calcite-type CoCO3 by revPBE+D3 (remark: D3 may have made this false) -> E_f -1.05 eV atom⁻¹ [observed: formation enthalpy = -725.1 kJ/mol (298 K)]
cubic ThO2 by BEEF-vdW -> E_f -3.92 eV atom⁻¹ [observed: formation enthalpy = -1226 kJ/mol, or -4.237 eV/atom (298 K)]
orthorhombic SiSe2 by vdW-DF-cx -> E_f -0.38 eV atom⁻¹ [observed: formation enthalpy = -180 kJ/mol, or -0.61 eV/atom (298 K, thermochemical tables)]
Sn2P2S6 [Pc] by revPBE (remark: it relaxed far from the starting structure) -> E_f -0.34 eV atom⁻¹
CdI2-type MgI2 by r2SCAN, corrected for spin-orbit coupling -> E_f -1.21 eV atom⁻¹ [observed: formation enthalpy = -364.1 kJ/mol, or -1.258 eV/atom (quoted from a thermochemical compilation)]
wurtzite MgTe [P63mc] by HSEsol -> E_f -1.02 eV atom⁻¹ [observed: formation enthalpy = -209.2 kJ/mol, or -1.084 eV/atom (wurtzite, 298 K)]
LaRh [No. 63] by r2SCAN -> E_f -0.77 eV atom⁻¹ [observed: formation enthalpy = -113 kJ/mol (298 K, high temperature calorimetry)]
pyrochlore Sn2Ta2O7 by r2SCAN+D4 -> E_f -2.41 eV atom⁻¹